Computed values

zinc-blende CdSe (space group F-43m) | PBEsol | unit-cell edge length a: 6.090 angstrom | ρ: 5.629 g/cm3 | average distance from each atom to its closest neighbor: 2.637 angstrom; vs measured: a = 6.052 Å (cubic), density = 5.74 g/cm³ (zincblende, 300 K)
Pt$_{4}$SSe$_{3}$Te$_{4}$ (space group P3m1, No. 156), [0001] axis strained uniaxially by -1% | PBE+D3(BJ) | unit-cell edge length a: 3.907 angstrom | c-axis lattice parameter: 19.27 angstrom | ρ: 10.17 g/cm3 | average distance from each atom to its closest neighbor: 2.598 angstrom | minimum distance from Se to its nearest neighbors: 2.552 angstrom | distance from Se to its farthest first-shell neighbor: 2.579 angstrom
HfGeO$_{4}$ (space group Cmmm, No. 65), ε$_{biax}$ = +1.5% in the (001) plane | LDA | unit-cell edge length a: 6.551 angstrom | b lattice parameter: 6.675 angstrom | c-axis lattice parameter: 2.995 angstrom | ρ: 7.991 g/cm3 | average distance from each atom to its closest neighbor: 1.937 angstrom | minimum distance from O to its nearest neighbors: 1.904 angstrom
Hf4ZrN5 (space group R-3m), at 15 GPa | PBEsol | unit-cell edge length a: 3.130 angstrom | c-axis lattice parameter: 38.51 angstrom | ρ: 13.34 g/cm3 | average distance from each atom to its closest neighbor: 2.207 angstrom | minimum distance from N to its nearest neighbors: 2.190 angstrom | distance from N to its farthest first-shell neighbor: 2.251 angstrom
Ni$_{3}$Pd$_{2}$Co (space group C2, No. 5), [001] axis strained uniaxially by -1% | PBEsol | unit-cell edge length a: 7.749 angstrom | b lattice parameter: 4.510 angstrom | c-axis lattice parameter: 4.815 angstrom | ρ: 10.37 g/cm3 | average distance from each atom to its closest neighbor: 2.503 angstrom | minimum distance from Ni to its nearest neighbors: 2.485 angstrom
EuCaMn4P4 (space group P2/m) | PBE | unit-cell edge length a: 6.579 angstrom | b lattice parameter: 3.801 angstrom | c-axis lattice parameter: 6.799 angstrom | ρ: 5.232 g/cm3 | average distance from each atom to its closest neighbor: 2.398 angstrom | lattice parameter β (conventional cell): 90.04 degrees
nevskite (BiSe) | PBE+D3(BJ) | unit-cell edge length a: 4.217 angstrom | c-axis lattice parameter: 22.61 angstrom | ρ: 8.238 g/cm3 | average distance from each atom to its closest neighbor: 2.933 angstrom | minimum distance from Bi to any other atom: 2.869 angstrom; vs measured: a = 5.99 Å (298 K), density = 8.31 g/cm³ (nevskite, from X-ray cell)
In2GaAlAs4 (space group Pmm2) | PBE | unit-cell edge length a: 4.211 angstrom | b lattice parameter: 4.214 angstrom | c-axis lattice parameter: 11.95 angstrom | ρ: 4.903 g/cm3 | average distance from each atom to its closest neighbor: 2.563 angstrom | minimum distance from In to its nearest neighbors: 2.646 angstrom
NbAsP (space group Cm, No. 8), at p = 8 GPa | PBEsol | unit-cell edge length a: 8.995 angstrom | b lattice parameter: 3.241 angstrom | c-axis lattice parameter: 13.17 angstrom | ρ: 6.932 g/cm3 | average distance from each atom to its closest neighbor: 2.475 angstrom | minimum distance from Nb to its nearest neighbors: 2.516 angstrom
VNb$_{2}$N$_{3}$ (space group P$\bar{6}$m2, No. 187), ε$_{biax}$ = +3.6% in the (0001) plane | r2SCAN | unit-cell edge length a: 2.997 angstrom | c-axis lattice parameter: 16.61 angstrom | ρ: 7.165 g/cm3 | average distance from each atom to its closest neighbor: 2.207 angstrom | minimum distance from Nb to its nearest neighbors: 2.231 angstrom | distance from Nb to its farthest first-shell neighbor: 2.252 angstrom
wurtzite ZnO, [0001] axis strained uniaxially by +0.5% | PBE | unit-cell edge length a: 3.282 angstrom | c-axis lattice parameter: 5.333 angstrom | ρ: 5.434 g/cm3 | average distance from each atom to its closest neighbor: 2.004 angstrom | minimum distance from Zn to its nearest neighbors: 2.004 angstrom | distance from Zn to its farthest first-shell neighbor: 2.013 angstrom; vs measured: unstrained ZnO (wurtzite, P63mc): a = 3.249, c = 5.206 Å (298 K, time-of-flight neutron powder diffraction); unstrained ZnO (zincite, P63mc): density = 5.68 g/cm³ (from specific gravity)
CoTi (space group Pm$\bar{3}$m, No. 221), at p = 4 GPa | PBEsol | unit-cell edge length a: 2.916 angstrom | ρ: 7.156 g/cm3 | average distance from each atom to its closest neighbor: 2.525 angstrom | minimum distance from Ti to its nearest neighbors: 2.525 angstrom | distance from Ti to its farthest first-shell neighbor: 2.525 angstrom | volume strain ε$_{V}$: -2.034 %; vs measured: CoTi (B2, Pm-3m) at ambient pressure: a = 2.993 Å